Q: What does PBEsol+DMFT give for cubic Fe₃Ge [Pm3̄m, cubic] (uniaxial [001] strain of +2%, laterally clamped)?
A: The largest lasting moment of a d shell in the paramagnet is 1.633 μB, the largest instantaneous moment of a d shell is 2.240 μB and the mass enhancement of the quasiparticles is 4.114.

Task: estimate the r2SCAN result for tetragonal Al₂In₄Sb₃As₃ [P4̄m2, tetragonal] (-1.2% (001) biaxial strain).
Answer: median energy of the optical transitions 3.793 eV, energy relative to the unstrained cell 2.212 meV/atom and mean in-plane stress, positive in tension -0.995 GPa

Task: estimate the r2SCAN result for orthorhombic Zn₂Co₃B₂ [Cmmm, orthorhombic] (↑↓↑↓ spin stacking of (001) planes).
Answer: largest spin moment on one atom 1.422 μB

Q: What does HSE06 give for trigonal Nb₃KRb₂O₉ [P3m1, trigonal] (at 12 GPa)?
A: The calculated band gap is 3.45 eV.

Task: estimate the PBEsol+SOC result for tetragonal Al₆Fe₅Mn [P4/mmm, tetragonal] (+2.25% shear deformation between [110] and [001]).
Answer: net moment 0.44 μB/atom

Task: estimate the r2SCAN result for monoclinic SnGe₄SiN₈ [Pm, monoclinic] (+3.6% shear deformation between [100] and [010]).
Answer: energy relative to the unstrained cell 2.771 meV/atom and shear stress 1.950 GPa

Q: What does rVV10 give for 1T-silicon ditelluride (uniaxial [11̄00] strain of +2.4%, laterally clamped)?
A: The density of states within about 0.2 eV of the Fermi level is 0.550 states/eV per atom, the mean Fermi velocity is 4.466 10⁵ m/s, the energy relative to the unstrained cell is 3.926 meV/atom and the uniaxial stress, positive in tension is 1.604 GPa.

Q: What does SG4 give for monoclinic AlHg₂CuSe₄ [Cm, monoclinic]?
A: The energy of formation is -0.32 eV/atom.

Task: estimate the HSE06+D3 result for trigonal TeAsCl [P3m1, trigonal].
Answer: calculated band gap 1.78 eV

Q: What does HSE06+D3(BJ) give for monoclinic ruthenium tetraoxide (RuO₄) [C2/c, monoclinic] (-3% (100) biaxial strain)?
A: The mean electron mass is 2.09 m_e.

Task: estimate the rev-vdW-DF2 result for hexagonal lead monoselenide (PbSe) [P6₃mc, hexagonal].
Answer: volume 32.0 Å³/atom
Measurements on PbSe (Fm-3m) find a volume of 28.67 Å³/atom (298 K, diffraction).

Q: What does r2SCAN give for tetragonal Bi₂NiO₆ [P4₂/mnm, tetragonal] (FM)?
A: The energy of formation is -1.00 eV/atom.

Q: What does r2SCAN+D4 give for C2N2S [Cmce] (on the lattice of C2N2Se)?
A: The hole mass (harmonic mean over directions) is 2.236 m_e.

Q: What does PBEsol give for V2CoNi2Si4 [P3m1]?
A: The density of states within about 0.2 eV of the Fermi level is 0.597 states/eV per atom, the spin polarisation near the Fermi level is 50.34 %, the largest spin moment on one atom is 0.563 μB, the magnetocrystalline anisotropy (positive for an easy axis) is -0.002 meV/atom, the magnetocrystalline anisotropy per volume (positive for an easy axis) is -0.018 MJ/m³ and the orbital moment of the most magnetic element is -0.017 μB.

Q: What does rev-vdW-DF2 give for orthorhombic CrFCl₂ [Immm, orthorhombic]?
A: The volume is 18.7 Å³/atom.

Task: estimate the MEAM (force field) result for Al [Im-3m] (at 10 GPa).
Answer: volume 15.1 Å³/atom
Measurements on Al (Fm-3m) at ambient pressure find a volume of 16.60 Å³/atom (diffraction).